Simulation summary

- Al1 Cu6 Ir1 (R3̄m, no. 166), point defect Sn_Al, 1 out of 4: LDA substitution energy 1.01 eV
- cubic K2SiF6 (Fm-3m), (110) surface, 8.6 Å film: PBE electron affinity 1.57 eV
- Ge1 Si14 Sn1 (Amm2, no. 38): PBE calculated band gap 0.43 eV
- 2H-WSe₂ (P6₃/mmc, no. 194), vanadium substitutional on tungsten, 25% V-doped, under -0.5% (0001) epitaxial strain: LDA+U net spin moment of the cell 1.002 μB, largest spin moment on one atom 1.271 μB
- Al2 As5 Ga3(112̄0) surface (R3m, no. 160), d_slab = 4.0 Å: PET-OMat-S (machine-learned potential) surface energy 0.50 J/m2
- face-centered cubic Ni, point defect Mn_Ni, 6.25% Mn doping: PBEsol lattice constant a 3.475 Å, mean distance from the doped site to its 12 nearest neighbours 2.466 Å, change in volume per atom 0.964 %
- Pd1 Pt3 Si2 (C222, no. 21), point defect v_Pt⁰ (site 2 of 3), 24-atom simulation cell: PBE density of states within about 0.4 eV of the Fermi level 0.347 states/eV per atom
- Hf1 O4 Si1(110) surface (I4₁/amd, no. 141), d_slab = 9.3 Å: PBEsol electron affinity 3.40 eV
- Ac1 Br1 O1 (P4/nmm, no. 129): MACE-MPA-0+D3(BJ) (machine-learned potential) volume 21.9 Å³/atom; vs experiment: volume = 22.62 Å³/atom (diffraction)
- Mg1 O2 Zn1 (Amm2, no. 38), point defect v_O⁰ (site 1 of 6), 24-atom cell, μi = μi(pure element): PBE formation energy 4.84 eV
- Ag1 Ca1 (Cmcm, no. 63): MACE-MPA-0 (machine-learned potential) formation energy -0.34 eV/atom; vs experiment: formation enthalpy = -56 kJ/mol (by solution calorimetry)
- BC8 Si(001) surface, 6.7 Å film with H-terminated surfaces: r2SCAN distance between the film's outermost nuclei other than H 4.475 Å, shortest distance between two atoms other than H 2.303 Å
- Ca3 Ge1 O1 (Imma, no. 74), point defect Hᵢ⁰, 30-atom simulation cell: LDA (remark: doubtful) net spin moment of the cell 0.000 μB, largest spin moment on one atom 0.000 μB
- Li1 Nb1 O2 (P6₃/mmc, no. 194), +1% biaxial strain in the (0001) plane: PBE lattice constant a 2.948 Å, lattice constant c 10.49 Å; vs experiment: unstrained Li1 Nb1 O2 (P63/mmc): a = 2.9, c = 10.46 Å (experimental value quoted from earlier work)
- Ag1 As1 Cl1 In1 (P3m1, no. 156): PBEsol calculated widest gap near the Fermi level 0.267 eV, calculated gap between filled and empty levels 0.267 eV
- Al1 Ga1 In1 N3 (P2₁, no. 4): PBEsol lattice constant a 5.664 Å, lattice constant b 5.276 Å, lattice constant c 5.669 Å, density 5.733 g/cm³, mean distance to the nearest neighbour 1.945 Å, β of the conventional cell 119.9 °
- Fe(001) surface (Fm3̄m, no. 225), d_slab = 5.1 Å: MEAM (force field) surface energy 2.37 J/m2; vs experiment: Fe (Im-3m): mean surface energy = 2.17 J/m²
- hexagonal-diamond Ge(101̄0) surface (P6₃/mmc, no. 194), 10.4 Å film with H-terminated surfaces: PBEsol electron affinity 3.62 eV
- wurtzite ZnS (P63mc), (10-10) surface, 13.1 Å film: SCAN ionization energy 6.24 eV; vs experiment: ZnS (phase not stated): ionisation energy = 7.5 eV (photothreshold)
- LiC (Immm), (100) surface, 10.9 Å film: r2SCAN mean distance to the nearest neighbour 1.712 Å, shortest distance between two atoms 1.250 Å
- Ca2NI (R-3m), neutral Ca vacancy, 28-atom cell: PBEsol calculated widest gap near the Fermi level 2.284 eV, calculated gap between filled and empty levels 0.080 eV
- In1 Sb1 Se3 (C2/m, no. 12), nanosheet, 1L: MACE-MPA-0+D3(BJ) (machine-learned potential) cleavage energy 0.30 J/m2
- Co1 Ni1 Si4(112̄0) surface (R3̄m, no. 166), d_slab = 3.8 Å: LDA work function 4.88 eV
- Al1 La6 Mg1 (P4/mmm, no. 123), point defect Sn_Mg, 1 out of 4: PBEsol lattice constant a 4.939 Å, lattice constant c 9.897 Å, mean distance from the doped site to its 12 nearest neighbours 3.483 Å, change in volume per atom -0.523 %
- InGaS3 (Cc), (010) surface, 13.3 Å film: PBEsol mean distance to the nearest neighbour 2.297 Å, distance between the film's outermost nuclei 12.37 Å, shortest distance between two atoms 2.166 Å
- N5 Sc3 Y2(100) surface (C2/m, no. 12), d_slab = 14.3 Å: PET-MAD-S 1.6 (machine-learned potential) surface energy 3.16 J/m2
- Ge2 Ni1 Pt1(100) surface (Pmn2₁, no. 31), d_slab = 5.4 Å: WC density of states within about 0.2 eV of the Fermi level 0.537 states/eV per atom
- Sc4InAl3N8 (P2/m): PBEsol hole mass (harmonic mean over directions) 0.329 m_e, shear modulus (Hill average) 156.3 GPa, Young's modulus (Hill average) 377.1 GPa
- CdI2-type TiTe₂, nanosheet, layer count 2: r2SCAN density of states within about 0.2 eV of the Fermi level 0.395 states/eV per atom
- B11 ZrAg(110) surface (P4/nmm, no. 129), d_slab = 7.3 Å: LDA (remark: doubtful: it includes the strain energy of another functional's geometry) surface energy 1.77 J/m2
- InBF4 (Pnma), Se substituting for F (site 3 of 3), 1 in 16: PBE (remark: doubtful) net spin moment of the cell 0.500 μB, largest spin moment on one atom 0.129 μB
- Al1 Mn2 Ta1(110) surface (Fm3̄m, no. 225), d_slab = 8.4 Å: PBEsol density of states within about 0.2 eV of the Fermi level 0.922 states/eV per atom, spin polarisation near the Fermi level -35.84 %, largest spin moment on one atom 2.311 μB